First-principles data

- NOF3 (space group R3m, rhombohedral): r2SCAN+rVV10 calculated band gap 6.1 eV
- BeSeO4 (space group P3121, trigonal): DD-RSH-CAM with spin-orbit coupling calculated band gap 9.1 eV
- Sc2WOs3 (space group P63/mmc, hexagonal): DFT (LDA) calculated band gap 0.0 eV
- HgI2-type ZnCl2: HSE06+D3 calculated band gap 5.4 eV
- MgGa2GeSb4 (space group I-4, tetragonal): DFT-HSE06 calculated band gap 0.3 eV
- α-GeSe (space group Pnma, orthorhombic): HSE06 with spin-orbit coupling calculated band gap 1.3 eV [expt.: band gap 1.1 eV (orthorhombic, indirect)]
- ScGa(BO3)2 (space group R-3, rhombohedral): G0W0 with spin-orbit coupling calculated band gap 7.8 eV
- YTa2O5N (space group Pc, monoclinic): HSEsol calculated band gap 4.2 eV
- HfO2 (space group Pbcn, orthorhombic): G0W0 with spin-orbit coupling calculated band gap 7.0 eV [expt.: HfO2 (phase not stated): band gap 5.8 eV]
- MgNb2O4 (space group Pbcn): DFT-HSE06 calculated band gap 2.2 eV
- Cs4BaSr3Sb3AsO12 (space group P3, trigonal): G0W0 with spin-orbit coupling calculated band gap 5.1 eV
- SrB2O4 (space group P21/c, monoclinic): G0W0 with spin-orbit coupling calculated band gap 9.5 eV
- Be5PtTe6 (space group P42/mmc, tetragonal): DFT-HSE06 calculated band gap 1.9 eV
- LiCuSb (space group F-43m, cubic): DFT-PBEsol calculated band gap 0.0 eV
- Os2Ir3Ga2Al7 (space group P-4n2): DFT-HSE06 calculated band gap 0.0 eV
- BaIn2O4 (space group P21/c, monoclinic): DFT-HSE06 calculated band gap 2.7 eV [expt.: band gap 2.8 eV (monoclinic, powder, diffuse reflectance)]
- Cr3Si-type Nb3Si: DFT-r2SCAN calculated band gap 0.0 eV [expt.: band gap 0 eV (A15, a metal, no gap)]
- Heusler DyPd2Sn: DFT-r2SCAN (remark: 4f levels left out) calculated band gap 0.0 eV
- NaSc3S4 (space group P63mc, hexagonal): r2SCAN+rVV10 calculated band gap 0.0 eV
- TlCaF3 (space group R3c, rhombohedral): HSEsol calculated band gap 5.5 eV
- Bi2Sb2Te3 (space group R-3m, rhombohedral): DFT-HSE06 calculated band gap 0.0 eV
- ZnNi2SeO6 (space group R-3): r2SCAN+U calculated band gap 1.5 eV
- NaCa2Mg2V3O12 (space group I41/acd, tetragonal): DFT-HSE06 calculated band gap 5.1 eV
- Tl3TmF6 (space group P21/c, monoclinic): DFT-HSE06 (remark: 4f levels left out) calculated band gap 4.9 eV